Mg<sub>4</sub>SnSeS<sub>2</sub>Te<sub>2</sub> [Pm, No. 6] / HSE03 / onset of the high-absorption region (α ≥ 10/μm) 2.235 eV / reflectance at 589 nm 33.65 % / 589 nm refractive index 3.752 / extinction coefficient k at 589 nm 0.201 / 193 nm refractive index 2.046 / extinction coefficient k at 193 nm 2.166
PdTl2Cl6 [Fm-3m] / PBEsol+DMFT / long-time d-shell moment in the paramagnet (maximum over sites) 0.000 Bohr magnetons / max. d-shell μ<sub>inst</sub> 1.068 Bohr magnetons
MnAl<sub>2</sub> [Cmcm, No. 63] / r²SCAN+rVV10 (remark: not the ground state) / DOS within ~0.4 eV of E<sub>F</sub> 0.435 states/eV per atom / spin polarisation in the vicinity of the Fermi level -29.62 % / largest local magnetic moment (spin contribution) 2.740 Bohr magnetons
KNO2 [P21/c], (010) surface, 4.8 Å film / HSE06 hybrid DFT / surface formation energy 0.19 J/m2
triclinic BiTaO<sub>4</sub>, point defect P<sub>O</sub> (site 3 of 8), 1 in 16 / HSE06 hybrid DFT / theoretical width of the largest electronic gap close to E<sub>F</sub> 1.856 eV / theoretical HOMO-LUMO energy gap ΔE<sub>HL</sub> 1.856 eV / M<sub>tot</sub> per cell 1 Bohr magnetons / largest local magnetic moment (spin contribution) 0.548 Bohr magnetons [experiment: undoped BiTaO4 (P-1): band gap = 3.06 eV (powder, UV-vis diffuse reflectance)]
RhO<sub>2</sub>(1 1 1) [Pa-3, No. 205], 8.3 Å film / DFT (PBEsol) / work function 6.44 eV
InGaAl2P4 [R3m, no. 160], neutral missing aluminum atom (site 2 of 2), 32-atom host supercell / r2SCAN meta-GGA / average nearest-neighbor outward relaxation at the defect site 0.041 angstrom / largest displacement magnitude among host-lattice atoms 0.067 angstrom
Ag<sub>3</sub>PSe<sub>4</sub> [Pmn2<sub>1</sub>, No. 31], point defect Fe<sub>P</sub>, 1 in 4 / DD-RSH-CAM (remark: doubtful: the moment doesn't fit the electron count, so bands are partly filled on this k-mesh) / theoretical width of the largest electronic gap close to E<sub>F</sub> 1.157 eV / theoretical HOMO-LUMO energy gap ΔE<sub>HL</sub> 0.000 eV / M<sub>tot</sub> per cell 3.5 Bohr magnetons / largest local magnetic moment (spin contribution) 4.054 Bohr magnetons
Ni2In3Bi [Fmm2] / DFT-LDA / DOS within ~0.4 eV of E<sub>F</sub> 0.498 states/eV per atom
Tl3TaS3Se [R3m], In substituting for Tl, 1 in 12 / HSE06 hybrid DFT (remark: doubtful: the result may have an error that comes from the set-up or the analysis) / average bond length at the dopant site (5 nearest neighbors) 3.251 angstrom
Ti<sub>8</sub>In(0 0 1) [I4/mmm, No. 139], 3.9 Å film / SG4 / work function 3.67 eV
Zn<sub>2</sub>Ta<sub>3</sub>NbN<sub>8</sub> [R-3m, No. 166] / mBEEF / hole effective mass m<sub>h</sub>* harmonically averaged over directions 0.298 m₀